PET-MAD-S 1.6+D3(BJ) (machine-learned potential) run on beta-N2SZr2, at 4.5 GPa finished: volume = 14.0 Å³/atom; vs observed: N2SZr2 (P63/mmc) at ambient pressure: volume 14.47 Å³/atom (diffraction)
PBE+U run on BCCrEu (Pmmn) finished: volume = 13.5 Å³/atom
PBE+D3(BJ) run on O2PbSn (P4/nmm) finished: volume = 19.0 Å³/atom
DFT (PBE) run on Al4GaP4Sb (Cm) finished: volume = 22.5 Å³/atom